Simulation summary

According to MACE-MPA-0 (machine-learned potential), GaRh3Ge2 in P6/mmm has a volume of 16.8 Å3/atom.
According to SCAN+rVV10, CTe2 in Cmce (at 0.5 gigapascals) has a volume of 31.2 Å3/atom.
At the GGA-PBEsol level, wurtzstannite SnZnCu2S4 shows a volume of 19.5 Å3/atom. Experiment gives SnZnCu2S4 (I-4) a volume of 20.02 Å³/atom (293 K, diffraction).
At the MACE-MPA-0 (machine-learned potential) level, V2Ta2NiCo6 in P3m1 shows a volume of 12.7 Å3/atom.
According to HSE, Cu5Pt4Co3 in P3m1 (remark: doubtful: the cell isn't fully relaxed) has a volume of 13.4 Å3/atom.
At the GGA-PBEsol level, Ir2RuTiSi5 in P3m1 shows a volume of 15.5 Å3/atom.
At the HSE06+D3 level, C2N4O4Te3 in C2/c (at 6 gigapascals) shows a volume of 14.2 Å3/atom.
According to r²SCAN, In2NiO4 spinel (alternating spin-up and spin-down (001) planes) has a volume of 12.7 Å3/atom.
According to rev-vdW-DF2, SbSe2 in Pa-3 has a volume of 27.0 Å3/atom.
According to r²SCAN, Rh3Mn2Sb in P-3m1 has a volume of 15.0 Å3/atom.
At the MEAM (force field) level, FeAl in Pm-3m shows a volume of 12.4 Å3/atom. Experimentally, it has a volume of 12.32 Å³/atom (diffraction).
According to GGA-PBEsol, Cd2SrK2Te4 in C2/m has a volume of 35.2 Å3/atom.
According to HSE, Al2RuTi in F-43m (+2.25% isotropic strain within the (111) plane) has a volume of 14.6 Å3/atom.
According to GGA-PBEsol, Sn2InAuNi8 in P3m1 (at 4 gigapascals) has a volume of 13.0 Å3/atom.
At the rev-vdW-DF2 level, Sn2SeTe in Cm (+1% [100] uniaxial strain) shows a volume of 30.2 Å3/atom.
At the r²SCAN level, body-centered cubic Y (at 2 gigapascals) shows a volume of 32.0 Å3/atom. Experiment gives Y (P63/mmc) at ambient pressure a volume of 33.79 Å³/atom (diffraction).
At the SevenNet-l3i5 (machine-learned potential) level, PtLaSbO6 in P312 (-1.6% isotropic strain within the (10-10) plane) shows a volume of 14.1 Å3/atom.
At the MS2 level, CuAu-ordered InCuS2 in P-4m2 shows a volume of 21.3 Å3/atom. In the lab, InCuS2 (I-42d) shows a volume of 21.20 Å³/atom (diffraction).
At the rev-vdW-DF2 level, Sb2STe2 in Cm (at 1.5 gigapascals) shows a volume of 28.1 Å3/atom.
At the LDA level, HgTe in P-3m1 shows a volume of 30.3 Å3/atom. Measurements on HgTe (F-43m) find a volume of 34.01 Å³/atom (diffraction).
At the GAM level, IrNbGe in P-42m shows a volume of 18.6 Å3/atom. In experiments on IrNbGe (Pnma), the volume is 15.52 Å³/atom (diffraction).
According to GGA-PBEsol, AlPdLu in Pnma (+1.5% [001] uniaxial strain) has a volume of 18.6 Å3/atom.
According to SCAN+rVV10, V2Ta2Mo3 in C2/m (remark: doubtful: the cell isn't fully relaxed) has a volume of 15.4 Å3/atom.
At the non-SCC DFTB (tight binding) level, SiO2 in Cc (-0.75% isotropic strain within the (001) plane) shows a volume of 14.1 Å3/atom. Experimentally, unstrained SiO2 (Cc) has a volume of 14.65 Å³/atom (diffraction).
According to PET-OMAD-S+D3(BJ) (machine-learned potential), C32H30O8S2 in P-1 (at 1 gigapascals) has a volume of 8.6 Å3/atom. Measurements on C32H30O8S2 (P-1) at ambient pressure find a volume of 9.78 Å³/atom (100 K, diffraction).
According to GGA-PBEsol, OsMnCsO6 in P-31m has a volume of 16.2 Å3/atom.
At the MACE-MPA-0 (machine-learned potential) level, ZnMnSrSb in P4/nmm (remark: not the ground state; doubtful: it relaxed to a cell whose proportions differ from the given one's by over 8%) shows a volume of 25.6 Å3/atom.
At the r²SCAN level, Ru6TaTi5 in Cmmm (-3% isotropic strain within the (100) plane) shows a volume of 14.2 Å3/atom.
According to PET-OMat-S (machine-learned potential), CoPt3Fe4 in C2/m has a volume of 13.3 Å3/atom.
At the r2SCAN+rVV10 level, SnSSe in Ima2 shows a volume of 31.0 Å3/atom.
According to GGA-PBEsol, BiSnCa2O6 in R3 has a volume of 13.9 Å3/atom.
At the M06-SX level, Sr2ZnH6 in P-3m1 shows a volume of 11.7 Å3/atom.